DFT results

At the PET-OMat-S (machine-learned potential) level, InGa3O6 in Cm (-3% uniaxial strain along [001]) shows a volume of 11.8 A^3/atom.
According to GGA-PBEsol, rhombohedral AgGe$_{2}$O$_{6}$Sc in R$\bar{3}$, no. 148 has a volume of 13.4 A^3/atom.
At the DFT-LDA level, tetragonal O$_{6}$SnSr$_{2}$Ti in I4/m, no. 87 (under an applied pressure of 8 GPa) shows a volume of 11.8 A^3/atom.
At the PET-MAD-S 1.6 (machine-learned potential) level, monoclinic Ge$_{3}$Si$_{5}$Sn$_{4}$ in Cm, no. 8 shows a volume of 26.8 A^3/atom.
At the PET-MAD-S 1.6 (machine-learned potential) level, rhombohedral IO$_{3}$Rb in R3m, no. 160 shows a volume of 18.5 A^3/atom. As measured, IO3Rb (Pm-3m) has a volume of 18.47 Å³/atom (diffraction).
According to PET-MAD-S 1.6 (machine-learned potential), orthorhombic Se$_{4}$SnTi in Imma, no. 74 ((001)-plane biaxial strain: -0.75%) has a volume of 24.7 A^3/atom.
At the r²SCAN level, trigonal AgIn in P3m1, no. 156 (ε_[0001] = -0.8%, uniaxial) shows a volume of 21.1 A^3/atom.
At the SevenNet-0 (machine-learned potential) level, rhombohedral ordered AlAs$_{0.5}$Sb$_{0.5}$ in R3m, no. 160 shows a volume of 26.6 A^3/atom.
At the GFN1-xTB (tight binding) level, trigonal S$_{3}$SeWZr in P3m1, no. 156 (remark: doubtful: it relaxed to a cell whose proportions differ from the given one's by over 8%) shows a volume of 19.6 A^3/atom.
According to GGA-PBE, tetragonal BaCaTi2O6 in P4mm (-1% strain applied along the [110] axis) has a volume of 13.1 A^3/atom.
At the GGA-PBE level, orthorhombic Ba$_{3}$O$_{9}$PbTi$_{2}$ in Amm2, no. 38 (under an applied pressure of 16 GPa) shows a volume of 12.8 A^3/atom.
According to GGA-PBE, Al3Ir in P63/mmc has a volume of 14.6 A^3/atom.
At the Tersoff (force field) level, trigonal Ge$_{5}$Si in P$\bar{3}$m1, no. 164 ((0001)-plane biaxial strain: -1%) shows a volume of 21.8 A^3/atom.
According to GGA-PBE, monoclinic AlAs$_{2}$Bi$_{2}$Ga$_{3}$ in Cm, no. 8 has a volume of 28.3 A^3/atom.
According to GFN1-xTB (tight binding), monoclinic Se$_{4}$WZr in P2/m, no. 10 (remark: doubtful: it relaxed to a cell whose proportions differ from the given one's by over 8%) has a volume of 21.1 A^3/atom.
According to SevenNet-0 (machine-learned potential), tetragonal Mg$_{5}$O$_{7}$Zn$_{2}$ in I4/mmm, no. 139 has a volume of 9.8 A^3/atom.